compound & symmetry & system & observed & functional & remark & result \\
\hline
Ga3AlO6 & R3 & +1.2% uniaxial strain along [11-20] & - & SevenNet-l3i5 (machine-learned potential) & - & E_strained − E_unstrained 1.202 meV atom⁻¹; uniaxial stress (tension positive) 3.289 GPa \\
FeB-type YNi & - & at 5 GPa & YNi (Pnma) at ambient pressure: volume 20.34 Å³/atom (diffraction) & DFT (PBEsol) & - & V/N 18 Å^3/atom \\
ordered Sn0.5Si0.5O2 & P-421m, no. 113 & - & - & DFT (PBE) & - & V/N 10 Å^3/atom \\
hafnium germanate (HfGeO4) & I-4m2, no. 119 & - & - & DFT (PBE) & - & effective mass of electrons 0.51 m_0 \\
ThPt2Ge2 & P4/nmm & +1% biaxial strain in the (001) plane & - & DFT (r2SCAN) & doubtful & E_strained − E_unstrained 1.834 meV atom⁻¹ \\
ordered AlP0.25As0.75 & I-42m, no. 121 & - & - & PET-OMAD-S (machine-learned potential) & without LO-TO splitting & highest-frequency Γ mode without LO–TO splitting 400 1/cm \\
Ga2AlN3 & P3m1, no. 156 & P3m1 order with 17% unlike pairs & - & WC & - & V/N 11 Å^3/atom \\
MgHgS2 & R3m & - & - & GW (G0W0 from PBE) & - & calculated minimum direct band gap 1.501 eV \\